First-principles data

* ZrSi2N4 (P21/m): DFT-PBEsol ΔHf -1.23 eV/atom
* Pd6Ge2Si (P-62m), +1.2% biaxial strain in the (0001) plane: PET-MAD-S 1.6 (machine-learned potential) strain energy Es 1.097 meV/atom, mean biaxial stress (tension positive) 0.935 GPa
* BiNbS2Se2, 2D sheet, +4.5% biaxial strain in its plane: DFT-PBEsol (remark: doubtful) ionization potential 5.82 eV
* Fe2Pt3PdNi2 (Pmm2), -2.4% uniaxial strain along [001], other dimensions held: DFT-PBE magnetic moment 1.13 μB per atom
* ZnTeO4 (F-43m): MACE-MPA-0+D3(BJ) (machine-learned potential) aggregate compressional wave velocity VP 4.883 km/s, speed of sound (shear waves, polycrystal) 1.525 km/s, Debye temperature ΘD from the average sound velocity 170.9 K
* TiZrCN (P4/mmm), +3% uniaxial strain along [100], other dimensions held: DFT-r2SCAN frequency of the lowest Γ-point optical mode (negative values denote imaginary frequencies) 196.2 cm-1
* 3C-SiC (F-43m), +1% biaxial strain in the (001) plane: SCAN V/N 10.5 Å³ per atom; vs expt.: unstrained SiC (F-43m): volume = 10.35 Å³/atom (diffraction)
* RbNiSn3O8 (Cm): PBE+U length of lattice vector a 14.95 Å, b 3.187 Å, cell parameter along the c axis 10.40 Å, conventional-cell β 133.9 °
* hcp Fe, +1.5% biaxial strain in the (0001) plane, other dimensions held: MEAM (force field) (remark: without LO-TO splitting) maximum zone-center phonon frequency (no LO-TO splitting) 243 cm-1
* CoAgCuAl (I-4m2), -1% biaxial strain in the (001) plane: DFT-PBE DOS near EF (about ±0.4 eV) 0.863 states/eV per atom, max. atomic spin moment ms 1.000 μB
* InAl2P3 (P3m1), on the lattice of InAl2As3: GW (G₀W₀@LDA) calculated VBM–CBM gap 1.72 eV
* CuNiO4, sheet: PBE+U WF 8.00 eV
* MgCdSTe (R3m): DFT-PBE frequency of the lowest Γ-point optical mode (negative values denote imaginary frequencies) 53.12 cm-1
* ordered InGa0.5Al0.5O3 (P-6m2): GW (G₀W₀@PBE) calculated VBM–CBM gap 3.10 eV
* PtPd3Si4 (P4mm): SevenNet-l3i5 (machine-learned potential) V/N 14.6 Å³ per atom
* Ag3Co (Imm2): revTPSS (remark: doubtful: it includes the strain energy of another functional's geometry) ΔHf 0.31 eV/atom
* LaLi2 (P6/mmm): PET-MAD-S 1.6 (machine-learned potential) compression modulus 18 GPa
* MnFeCl4, 2D sheet: DFT-PBEsol WF 5.44 eV
* GaAlCO (P3m1), +3.6% uniaxial strain along [0001]: PBE+D3(BJ) DOS near EF (about ±0.2 eV) 0.093 states/eV per atom
* TaW3N4 (Pmm2): DFT-PBEsol ρ 16.00 g/cm^3, mean nearest-neighbour (NN) spacing 2.186 Å, length of lattice vector a 2.870 Å, b 5.746 Å, cell parameter along the c axis 4.964 Å, average W-site bond length (6 nearest neighbors) 2.190 Å
* Ba2LaFe3O7 (Fmmm): DFT-r2SCAN magnetic moment 0.08 μB per atom
* TlBiTe2 (R-3m): PET-OMat-S (machine-learned potential) elastic constant C44 18.55 GPa, Poisson's ratio νH in the Hill approximation 0.283, aggregate compressional wave velocity VP 2.450 km/s, speed of sound (shear waves, polycrystal) 1.348 km/s, Debye temperature ΘD from the average sound velocity 134.7 K
* PbSn (F-43m): DFT-PBE (remark: without LO-TO splitting) maximum zone-center phonon frequency (no LO-TO splitting) 133 cm-1
* BaMnO3 (R3m), +4.5% biaxial strain in the (0001) plane, other dimensions held: DFT-PBEsol (remark: doubtful) mh* (harmonic average over directions) 3.527 mₑ